Crystal	Space group	System	Method	Remark	Result	expt.
PbCdSe2	P-6m2, hexagonal	same cell size and shape as PbZnSe2	r²SCAN	-	DOS within ~0.2 eV of E_F 0.386 states/eV per atom	-
ordered Ta0.5Nb0.5As	Imm2, orthorhombic	biaxially strained by +1% in the (001) plane	r²SCAN	-	atomic volume 17.7 Å³ per atom	-
CrAlB3	Cm, monoclinic	biaxially strained by -1% in the (001) plane	PBE	doubtful	DOS within ~0.2 eV of E_F 0.166 states/eV per atom	-
LuOs3B2	P6/mmm, hexagonal	biaxially strained by +1.6% in the (10-10) plane	PBE	-	DOS within ~0.2 eV of E_F 0.554 states/eV per atom; total energy per atom referenced to zero strain 8.773 meV per atom; direction-averaged in-plane stress σ_ip (positive for tension) 6.382 GPa	-
PbCaSn2O6	P4/mmm, tetragonal	-	r2SCAN+rVV10	-	calculated minimum direct energy gap 3.527 eV	-
Ga4Sb3As	Amm2	at 1.5 GPa	PBE	-	calculated band gap 0.00 eV	GaAs0.25Sb0.75 (alloy, F-43m) at ambient pressure: band gap 0.68 eV (polycrystal, 300 K, optical)
tetragonal ZrO2	-	biaxially strained by -1.5% in the (001) plane	PBE	without LO-TO splitting	top zone-centre optical mode 653 cm⁻¹	unstrained ZrO2 (tetragonal, P42/nmc): highest zone-centre phonon 648 cm⁻¹ (powder, Raman spectroscopy)
Pd3Au2NiSn2	Pmm2	-	SevenNet-0 (machine-learned potential)	-	bulk modulus B 136 GPa	-
PbO	P42/mmc, tetragonal	-	PBE	-	elastic stiffness c11 85.03 GPa; elastic stiffness c12 22.74 GPa; elastic stiffness c13 48.44 GPa; elastic stiffness c33 152.3 GPa; elastic stiffness c44 14.11 GPa	-
PtNiAl2	P21, monoclinic	biaxially strained by +0.8% in the (010) plane	PBEsol	-	longest Pt bond length in the first coordination shell 2.964 Å; strain perpendicular to the (010) plane -0.638 %	-
Cu2ScGaO4	P-3m1, trigonal	-	PBE+U	without LO-TO splitting	top zone-centre optical mode 707 cm⁻¹	-
BaLaMnO4	Aem2, orthorhombic	-	PBE+U	-	maximum site-projected spin moment 3.980 μ_B	-
LaFeBi	Pnma, orthorhombic	-	PBE	-	atomic volume 25.0 Å³ per atom	-
HfVN2	Ama2, orthorhombic	-	PBE	-	DOS within ~0.4 eV of E_F 0.511 states/eV per atom; spin polarization ratio near the Fermi energy 1.57 %; maximum site-projected spin moment 0.457 μ_B; total-energy difference E − E(ordered P-6m2) -55.91 meV per atom	-
hexagonal BN	-	-	non-SCC DFTB+LJ (tight binding)	-	electron band mass 0.56 m0	-
LuTlPI	R3m, rhombohedral	-	PBE+D3(BJ)	-	ΔE_f -1.05 eV/atom	-